1. AuPdZr4 (P4/mmm): DFT (PBEsol) V/N 20 Å^3/atom
2. S (P3221), -0.75% uniaxial strain along [0001]: PET-OMat-S+D3(BJ) (machine-learned potential) (remark: doubtful: it relaxed to a cell whose proportions differ from the given one's by over 8%) V/N 23 Å^3/atom [observed: unstrained S (Fddd): volume = 25.76 Å³/atom (298 K, diffraction)]
3. TiB3N4 (Pm): GFN1-xTB (tight binding) V/N 7 Å^3/atom
4. NaRb2AsBr2Cl4 (I4/mmm): HSE06 hybrid DFT V/N 30 Å^3/atom
5. In3PtLa4 (Pmm2): HSE12s V/N 31 Å^3/atom
6. zinc-blende CdSe (F-43m): WC V/N 28 Å^3/atom [observed: CdSe (P63mc): volume = 28.05 Å³/atom (diffraction)]
7. AlInO2 (I4mm), -1% uniaxial strain along [110]: r²SCAN+D4 V/N 15 Å^3/atom
8. ZrTi4N4 (I4/m), -1.5% (001) biaxial strain: DFT (PBEsol) V/N 11 Å^3/atom
9. BaS2 (barium disulfide) (Immm), +3.6% (010) biaxial strain: r2SCAN meta-GGA V/N 32 Å^3/atom [observed: unstrained BaS2 (C2/c): volume = 29.04 Å³/atom (diffraction)]
10. LaScIn4 (P6/mmm): HSE12+SOC V/N 25 Å^3/atom
11. rock-salt stannous selenide (Fm-3m): DFT (PBEsol) V/N 26 Å^3/atom [observed: volume = 27.27 Å³/atom (diffraction)]
12. Ga2MgSe2Te2 (P1): PET-OMat-S (machine-learned potential) V/N 30 Å^3/atom